First-principles data

When rock-salt MgO with 1 Be for Mg in 16 formula units (stress-free, space group R3m, pseudocubic axes a ≤ b ≤ c) is calculated with PBEsol (remark: not checked against measurements), the length of lattice vector a is 4.197 angstrom, the unit-cell edge length b is 4.197 angstrom, the c lattice parameter is 4.197 angstrom, the volume per formula unit is 18.48 Å^3 and the maximum lattice angle deviation from 90° is 0.2 degrees.
When vacancy-compensated Be-doped Pca2₁ HfO2, Be on 3.12% of cation sites and vacancies on 1.56% of O sites (stress-free, Hf31BeO63 SQS supercell, one configuration) is calculated with PBEsol (remark: not checked against measurements), the unit-cell dimension a is 5.229 angstrom, the cell parameter b is 5.033 angstrom and the c-axis lattice constant is 5.032 angstrom.
We ran r2SCAN on rock-salt GaN doped with 8.33 at.% Sb (cation basis) (stress-free, Ga44Sb4N48 SQS supercell, one configuration) (remark: not checked against measurements) and found that its unit-cell dimension a is 4.305 angstrom.
We ran LDA on perovskite SrTiO3 with 1 Ga for Ti and 1 F for O in 4 formula units (lowest arrangement found, stress-free, space group Pm, pseudocubic axes a ≤ b ≤ c) (remark: not checked against measurements) and found that its length of lattice vector a is 3.828 angstrom, its unit-cell edge length b is 3.857 angstrom, its c lattice parameter is 3.888 angstrom, its volume per formula unit is 57.39 Å^3 and its average cation–anion–cation bond angle between linked octahedra is 169.0 degrees.
When L21 GaHfNi2 is calculated with RPBE, the length of lattice vector a is 6.141 angstrom. Experiment gives GaHfNi2 (Fm-3m) a = 6.045 Å (diffraction).
When Pca2₁ HfO2 with an uncompensated oxygen-vacancy concentration of 6.25% of the O sublattice (fully relaxed Hf32O60 supercell) is calculated with PBEsol (remark: not checked against measurements), the unit-cell dimension a is 5.231 angstrom, the cell parameter b is 5.010 angstrom and the c-axis lattice constant is 4.999 angstrom.
We ran r2SCAN on CaZn5 (P6/mmm) and found that its length of lattice vector a is 5.316 angstrom and its c lattice constant is 4.175 angstrom. In the lab, CaZn5 (P6/mmm) shows a = 5.405, c = 4.183 Å.
We ran HSE06 on wurtzite-structure Al0.75Sc0.25N with 16.7% of its cation sites occupied by Y (stress-free, Al28Sc12Y8N48 SQS supercell, one configuration) (remark: not checked against measurements) and found that its unit-cell dimension a is 3.353 angstrom and its c-axis lattice constant is 5.056 angstrom.